| Crystal | Space group | System | Theory | Remark | Result | observed |
|---|---|---|---|---|---|---|
| KSrCO₃F | P-6m2, No. 187 | - | PBEsol | - | formation enthalpy -2.49 eV atom⁻¹ | - |
| copper phosphide (CuP) | Cmcm, No. 63 | - | LDA | doubtful | D(E) averaged from about 0.2 eV below to about 0.2 eV above EF 0.391 states/eV per atom; Fermi velocity averaged over the Fermi surface 6.948 10⁵ m/s | - |
| selenium (Se) | C2/m, No. 12 | under 3 GPa | rVV10 | without LO-TO splitting | ω_max(Γ) 166 cm-1 | Se (trigonal, P3121) at ambient pressure: highest zone-centre phonon 237 cm⁻¹ (A1 mode, Raman scattering) |
| ordered In₀.₅Al₀.₅N | R-3m, No. 166 | +3.6% equibiaxial strain in (0001) | r2SCAN | - | strain energy Es 41.10 meV per atom; mean biaxial stress (tension positive) 16.72 GPa | - |
| silicon diselenide (SiSe₂) | P-3m1, No. 164 | - | LDA | - | volume 20.6 Å³ per atom | SiSe2 (Ibam): volume 28.28 Å³/atom (diffraction) |
| intermetallic CaPd₂Sn | R-3m, No. 166 | uniaxial [1-100] strain of +3% | r2SCAN | - | mean transverse strain ε_trans -1.205 % | - |
| CdAs2 | I4122 | -4.5% biaxial strain in the (110) plane, other dimensions held | r2SCAN | without LO-TO splitting | ω_max(Γ) 273 cm-1 | - |
| Ca₃P₂O₈ | C2/m, No. 12 | - | PBEsol | doubtful: it relaxed to a cell whose proportions differ from the given one's by over 8%; without LO-TO splitting | ω_max(Γ) 1073 cm-1 | Ca3P2O8 (R-3m): highest zone-centre phonon 1095 cm⁻¹ (powder, Raman) |